First-principles data

| Compound | Space group | System | Theory | Electron work function [eV] | measured |
|---|---|---|---|---|---|
| Ru5Pt | P-62m | (10-11) surface, ending in Ru over Ru and Pt | r2SCAN | 4.54 | - |
| Nb3Al2C (111) | #213 | terminated by 3 Nb, with 3 Al beneath | r2SCAN | 3.87 | - |
| YCoC2 (111) | #38 | Co-terminated, with Y beneath | r2SCAN | 3.22 | - |
| LaRu2RhB2 (110) | #65 | LaRu-terminated, with B beneath | r2SCAN | 3.69 | - |
| ZnGeAsP (01-12) | #160 | AsP-terminated, with Ge beneath | r2SCAN | 5.77 | - |
| Cr3PtN (001) | #115 | Cr-terminated, with N beneath | r2SCAN | 4.22 | - |
| Zr3TiN4 | Pm-3m | (210) surface, ending in Zr2N2 over ZrTiN2 | r2SCAN | 2.42 | - |
| Ta3Ga2 (211) | #127 | terminated by half a layer of Ta, with Ta and 2 Ga beneath | r2SCAN | 4.48 | - |
| gamma-Au5Zn8 (100) | - | terminated by half a layer of Au2Zn4, with Au beneath | r2SCAN | 4.40 | - |
| Zr6FeTe2 (11-20) | #189 | Zr-terminated, with 2 Zr and FeTe2 beneath | r2SCAN | 3.40 | - |
| AlTa7N8 | Fm-3m | (331) surface, ending in 2 N over AlTa3 | r2SCAN | 4.10 | - |
| Y2RhSi3 (10-11) | #194 | Rh-terminated, with 3 Si and 4 Y beneath | r2SCAN | 3.80 | - |
| Nb2GaC | R3m | (01-12) surface, ending in Nb over C, Nb and Ga | r2SCAN | 3.62 | - |
| Ti5TaC6 | C2/m | (10-1) surface, ending in Ti5TaC6 over Ti5TaC6 | r2SCAN | 4.18 | - |
| Au2InGa2 | P63/mmc | (10-11) surface, ending in InGa over Au | r2SCAN | 4.15 | - |
| Sc2AsS (10-11) | #166 | S-terminated, with Sc beneath | r2SCAN | 4.55 | - |
| La2Mn3Cu9P7 (10-10) | #174 | Cu-terminated, with P beneath | r2SCAN | 3.63 | - |
| ScV2Al20 (100) | #227 | terminated by 2 Al, with 4 Al (out of ScAl4) and 2 Al beneath | r2SCAN | 4.57 | - |
| Ag3Sn | Fm-3m | (111) surface, ending in half a plane of Sn over Ag | r2SCAN | 4.48 | - |
| Mn5GeB2 | I4/mcm | (101) surface, ending in Mn over Mn and B | r2SCAN | 4.06 | - |
| hcp Gd | P63/mmc | (0001) surface, ending in Gd over Gd | r2SCAN | 3.65 | work function = 3.3 eV ((0001) face, 295 K, angle-resolved photoemission with synchrotron radiation) |
| NdCuGe2 (001) | #63 | NdCuGe2-terminated, with NdCuGe2 beneath | r2SCAN | 3.86 | - |
| BaMg2InSn | P4/nmm | (100) surface, ending in BaMg2InSn over BaMg2InSn | r2SCAN | 3.50 | - |
| Ba2PdPtIn4 (100) | #38 | terminated by half a layer of BaPd, with In beneath | r2SCAN | 2.58 | - |
| NbPt | Pmma | (101) surface, ending in Nb over Pt | r2SCAN | 4.12 | - |
| NdCuIn (10-10) | #189 | Nd-terminated, with Cu beneath | r2SCAN | 2.99 | - |
| FeB (112) | #141 | B-terminated, with Fe beneath | r2SCAN | 5.03 | FeB (Pnma): work function = 3.6 eV |
| LaCuZn2 | Cmcm | (010) surface, ending in La over 2 Zn | r2SCAN | 2.53 | - |
| PtAlSi (110) | #216 | terminated by half a layer of PtAlSi, with PtAlSi beneath | r2SCAN | 4.71 | - |
| SrCa2LaAu4 (0001) | #166 | Sr-terminated, with Au beneath | r2SCAN | 2.42 | - |
| GdZnGa (10-10) | #194 | terminated by half a layer of Gd, with ZnGa beneath | r2SCAN | 2.69 | - |
| CeAuCd | P-62m | (10-11) surface, ending in Ce over Cd | r2SCAN | 2.78 | - |